Calculated properties

compound & symmetry & case & theory & remark & result & expt. \\
\hline
L10 MnGa & P4/mmm & - & PBE & - & mean atomic volume 13.4 Å^3/atom & - \\
Sn₂Si₃ & Cm & (001) in-plane biaxial strain of +2%, no out-of-plane cell relaxation & LDA & - & strain energy 9.707 meV/atom; average in-plane stress (tensile positive) 2.954 GPa & - \\
Ti3Pt3Ge2Si & C2221 & - & PET-MAD-S 1.6+D3(BJ) (machine-learned potential) & - & formation energy -0.99 eV per atom & - \\
SnGe3Si2N8 & Pm & +1% biaxial strain in the (001) plane & PBEsol & - & mean atomic volume 12.5 Å^3/atom & - \\
TaNbN₂ & P4/mmm & - & PBEsol & doubtful & density of states within about 0.2 eV of the Fermi energy 0.442 states/eV per atom; average Fermi velocity 8.233 10⁵ m/s & - \\
TaVNbCN₂ & Amm2 & ε_biax = +3% in the (010) plane & PET-OMat-S (machine-learned potential) & - & strain energy 31.40 meV/atom; average in-plane stress (tensile positive) 14.56 GPa & - \\
MgTi2O5 & Cmc21 & - & SevenNet-l3i5 (machine-learned potential) & - & mean atomic volume 11.7 Å^3/atom & MgTi2O5 (Cmcm): volume 11.37 Å³/atom (diffraction) \\
Lu₂YSc₃O₉ & P3m1 & ε_biax = -1.5% in the (0001) plane & r2SCAN & - & εzz (z normal to the (0001) plane) 1.736 % & - \\